Calculated properties

LDA predicts that francium ruthenium chloride (FrRuCl6) in R-3 (remark: not the ground state) has a highest spin magnetic moment among all atomic sites of 1.733 μ_B.
LAK predicts that cesium lithium manganese telluride (CsLiMnTe2) in I-4m2 (+1.6% biaxial strain in the (001) plane, other dimensions held) (remark: not the ground state) has a highest spin magnetic moment among all atomic sites of 4.425 μ_B.
HSEsol predicts that the Ca-Ni-Pd compound Ca2NiPd in Fm-3m (on the lattice of Ca2PtPd) (remark: doubtful) has a highest spin magnetic moment among all atomic sites of 0.508 μ_B.
HSE06 predicts that barium nickel oxide (Ba3NiO4) in R-3c has a highest spin magnetic moment among all atomic sites of 1.516 μ_B.
HSE06 predicts that cobalt indium oxide (CoInO4) in P21/c has a highest spin magnetic moment among all atomic sites of 0.750 μ_B.
DD-PBE0 gives calcium zirconium manganese oxide (Ca2ZrMnO6) in Fm-3m (remark: not the ground state) a highest spin magnetic moment among all atomic sites of 2.788 μ_B.
r2SCAN+SOC gives rubidium osmium fluoride (RbOsF6) in R-3m a highest spin magnetic moment among all atomic sites of 2.215 μ_B and a largest magnitude of the atomic orbital moment μ_L of 0.100 μ_B.
mTASK gives K2FeGeTe4 in I-42m (+1% uniaxial strain along [001]) (remark: doubtful: the run may have ended in a false, metastable or unconverged electronic or spin state) a highest spin magnetic moment among all atomic sites of 3.685 μ_B.
r2SCAN0 predicts that WVTe4 in P-6m2 has a highest spin magnetic moment among all atomic sites of 1.755 μ_B.
r2SCAN+rVV10 predicts that iron scandium fluoride (FeScF6) in R-3 (on the lattice of FeAuF6) has a highest spin magnetic moment among all atomic sites of 4.197 μ_B.
EV93 predicts that rubidium vanadium fluoride (Rb2VF4) in I4/mmm (+1% biaxial strain in the (001) plane) has a highest spin magnetic moment among all atomic sites of 2.695 μ_B.
Hartree-Fock predicts that CuC2N2S2 in P-1 has a highest spin magnetic moment among all atomic sites of 0.914 μ_B. Experiment gives it an ordered moment of 0.3 μB (for Cu, at 1.4 K, by neutron diffraction, on a powder).